Simulation summary

rhombohedral lithium metaniobate in R3c, ε_biax = -0.75% in the (0001) plane by RPBE => cell volume per atom 11.4 Å^3/atom [lab value: unstrained LiNbO3 (R3c): volume = 10.61 Å³/atom (293 K, diffraction)]
Zr2AsN2 in I4/mmm, at p = 2 GPa by r2SCAN+rVV10 => cell volume per atom 16.0 Å^3/atom
LuYO3 in P3m1 by LDA => cell volume per atom 12.4 Å^3/atom
VTaO4 in Cmmm by PBEsol => cell volume per atom 10.9 Å^3/atom
Hg4SSe3 in P3m1 by AM05 => cell volume per atom 28.8 Å^3/atom
NaYSn2O6 in P4/mmm by PBEsol => cell volume per atom 12.9 Å^3/atom
double perovskite Cs2NaBiBr6 by PBEsol => cell volume per atom 36.8 Å^3/atom
nickel monophosphide in P6_3/mmc by AM05 => cell volume per atom 12.1 Å^3/atom [lab value: NiP (Pbca): volume = 12.72 Å³/atom (diffraction)]
Cd2STe in R3m, at 1 GPa by optB88-vdW => cell volume per atom 30.0 Å^3/atom
Nb4AlC3 MAX phase by PBE => cell volume per atom 13.0 Å^3/atom
KYSn2O6 in Amm2 by MACE-MPA-0+D3(BJ) (machine-learned potential) => cell volume per atom 13.4 Å^3/atom
hexagonal diamond elemental silicon in P6_3/mmc by rSCAN => cell volume per atom 20.1 Å^3/atom [lab value: Si (Fd-3m): volume = 20.02 Å³/atom (298 K, diffraction)]
HfZrGe2Se8 in C222 by SevenNet-0 (machine-learned potential) (remark: doubtful: it relaxed to a cell whose proportions differ from the given one's by over 8%) => cell volume per atom 27.3 Å^3/atom
monoclinic BaBiO3 in C2/m by revTPSS => cell volume per atom 16.7 Å^3/atom [lab value: volume = 16.35 Å³/atom (diffraction)]
ordered Sn0.2Ge0.1Si0.7 in R3m by PET-OMAD-S (machine-learned potential) => cell volume per atom 22.9 Å^3/atom
TlInSSe in R3m by PBEsol => cell volume per atom 24.8 Å^3/atom
PbSnBi2 in P3m1 by PBE => cell volume per atom 38.7 Å^3/atom
CsPbBrCl2 in P4/mmm, uniaxial strain ∥ [001]: +0.75% by PET-MAD-S 1.6 (machine-learned potential) => cell volume per atom 38.5 Å^3/atom
CuTaO3 in R-3c by PBEsol => cell volume per atom 11.0 Å^3/atom
Cd3SSeTe in P3m1 by Stillinger-Weber (force field) => cell volume per atom 28.6 Å^3/atom
MgCdSe2 in P3m1, P3m1 order with 12% unlike pairs by PET-OMat-S (machine-learned potential) => cell volume per atom 28.4 Å^3/atom
ZrMoN2 in P-6m2, ε_biax = -0.5% in the (0001) plane by PBE => cell volume per atom 12.8 Å^3/atom
In4PN3 in P-43m by PBEsol => cell volume per atom 17.6 Å^3/atom
Sr2NbWO6 in P4/m by PBEsol => cell volume per atom 12.7 Å^3/atom